Calculated properties

With DFT-PBE, we obtain for a neutral molybdenum vacancy defect (site 3 of 3) in ordered W0.25Mo0.75S2 (space group Pmm2) (24 atoms per supercell) (remark: doubtful: the moment doesn't fit the electron count, so bands are partly filled on this k-mesh) a total spin magnetic moment of the cell of 1.816 Bohr magnetons and a highest spin moment of any atom of 0.236 Bohr magnetons.
With DFT-PBEsol, we obtain for a rock-salt GeTe(1 0 0) slab (slab thickness = 6.0 Å) an E_surf of 0.19 J/m^2.
With DFT-PBE, we obtain for InGaAlP3 (space group P3m1) a hole conductivity effective mass (directional harmonic mean) of 0.235 m_e, a polycrystalline shear modulus in the Voigt-Reuss-Hill approximation of 41.52 GPa, a Hill-averaged Young's modulus of 104.4 GPa, a stiffness matrix element C11 of 132.3 GPa and a stiffness matrix element C12 of 43.02 GPa.
Calculations on bromine substituting for sulfur in Li2AgNbS4 (space group P-42m) (12.5% Br-doped) with DFT (r2SCAN) yield a total spin magnetic moment of the cell of 1 Bohr magnetons and a highest spin moment of any atom of 0.380 Bohr magnetons.
Calculations on HfZrSe2Te2 (space group P2/m) with rev-vdW-DF2 yield a mean density of states in a window of roughly ±0.2 eV centred on EF of 0.204 states/eV per atom.
With DFT (LDA), we obtain for a sheet of Sn2SeS3 (space group P-3m1) (1 layer) an ionisation energy of 6.64 eV.
Calculations on In6WO12 (space group R-3) with DFT (r2SCAN) (remark: doubtful: it includes the strain energy of another functional's geometry) yield a formation energy from the elements of -1.96 eV/atom.
Calculations on a sheet of alpha-AgF2 (space group Pbca) (1 layer) with rev-vdW-DF2 yield a mean density of states in a window of roughly ±0.2 eV centred on EF of 0.869 states/eV per atom.
Calculations on Si2GeC (space group P3m1) with GFN1-xTB (tight binding) (remark: doubtful: the cell and its end members may not have kept one structure) yield a mixing energy relative to SiC and SiGe in the P63mc structure of 262.2 meV/atom.
Calculations on a 2D slab of 1T-TiSe2 (1-layer) with DFT (LDA) yield a work function of 5.45 eV.
With DFT (r2SCAN), we obtain for the (100) surface of D023 ZrAl3 (space group I4/mmm) (8.0 Å film) a mean density of states in a window of roughly ±0.2 eV centred on EF of 0.496 states/eV per atom.
Calculations on indium substituting for germanium (site 1 of 3) in ordered Ge0.75Si0.25 (space group P-6m2) (1/24 substitution) with AM05 yield a ΔE_sub of 0.82 eV.
With DFT-PBEsol, we obtain for TiO2 (space group P6_222) an average volume per atom of 19.7 Å^3/atom. In experiments on TiO2 (P42/mnm), the volume is 10.38 Å³/atom (diffraction).
With DFT-PBEsol, we obtain for titanium substituting for zirconium (site 1 of 3) in ordered Hf0.25Zr0.75N (space group P-3m1) (5.56% Ti-doped) a mean density of states in a window of roughly ±0.4 eV centred on EF of 0.269 states/eV per atom.
Calculations on a SnSi2Ge3(0 1 0) slab (space group Imm2) (d_slab = 18.0 Å, hydrogen termination) with SCAN yield an electron affinity χ of 3.59 eV.
Calculations on a sheet of ZrTiSe2Te2 (space group Pm) (2 layers) with DFT (LDA) (remark: doubtful) yield a mean density of states in a window of roughly ±0.2 eV centred on EF of 0.291 states/eV per atom.
With DFT-PBE, we obtain for an ordered Mg0.4Cd0.6Se0.2Te0.8(0 1 0) slab (space group Cm) (slab thickness = 6.9 Å) an E_surf of 0.28 J/m^2.
With PW91, we obtain for the (001) surface of Co (space group Fm-3m) (3.5 Å film) a work function of 4.64 eV. In the lab, Co (fcc, Fm-3m) shows a work function of 5 eV.
Calculations on Ge5Si7 (space group Cm) with DFT-PBEsol yield a lattice parameter a of 20.32 Å, a length of lattice vector b of 3.920 Å, a cell parameter along the c axis of 6.777 Å and an angle between the a and c axes of the conventional cell of 109.4 degrees.
With DFT (LDA), we obtain for a sheet of 2H-WSSe (space group P63mc) (2 layers) an effective mass of electrons of 0.28 m_e.
Calculations on the (11-20) surface of GaAlN2 (space group R-3m) (7.3 Å film) with DFT-PBEsol (remark: doubtful: the gap is so narrow that the bands may be crossed or inverted) yield a calculated Eg (direct) of 0.040 eV.
Calculations on a rhombohedral Al4C3(11-20) slab (space group R-3m) (slab thickness = 8.4 Å) with DFT-PBE yield an ionisation energy of 4.76 eV.
Calculations on a PbSnSSe(11-20) slab (space group R3m) (slab thickness = 6.3 Å) with PET-OMat-S (machine-learned potential) yield an E_surf of 0.38 J/m^2.
Calculations on an alpha-cristobalite-like CO2(0 0 1) slab (space group P4_12_12) (slab thickness = 9.9 Å) with BLYP yield an electron affinity χ of 3.53 eV.
With DFT-PBEsol, we obtain for Ta2O5 (space group Pmmn) a lattice parameter a of 3.838 Å, a length of lattice vector b of 12.99 Å, a cell parameter along the c axis of 3.869 Å, a density of 7.606 g/cm3, an average distance from each atom to its closest neighbor of 1.913 Å and a minimum interatomic distance of 1.880 Å. Measurements on Ta2O5 (rhombic) find a density of 8.2 g/cm³.
Calculations on the (100) surface of HfZrN2 (space group Pmmn) (6.3 Å film) with DFT (r2SCAN) yield a work function of 3.97 eV.
With DFT-PBEsol, we obtain for molybdenum substituting for zirconium in Zr2CN (space group R-3m) (1/14 substitution) a mean density of states in a window of roughly ±0.4 eV centred on EF of 0.251 states/eV per atom.
With hybrid DFT (HSE06), we obtain for a 2D slab of ordered InTe0.5S0.5 a calculated band gap of 2.26 eV.
Calculations on Au3Cu (space group P4/mmm) ((001) biaxial strain, ε∥ = +1.5%) with DFT-PBE (remark: doubtful) yield a cell parameter along the c axis of 4.002 Å.
Calculations on NbWSe4 (space group Pmmn) with DFT-PBE (remark: doubtful: it includes the strain energy of another functional's geometry) yield a formation energy from the elements of -0.67 eV/atom.
With DFT-PBE, we obtain for TiMo (space group Cmmm) a total density of states (TDOS) at EF of 1.207 states/eV per atom and a Fermi velocity averaged over the Fermi surface of 4.364 10⁵ m/s.
With DFT-PBE, we obtain for a ZnSe(1 1 0) slab (slab thickness = 6.0 Å) an ionisation energy of 5.63 eV. In the lab, it shows an ionisation energy of 6.82 eV ((110) face, photothreshold).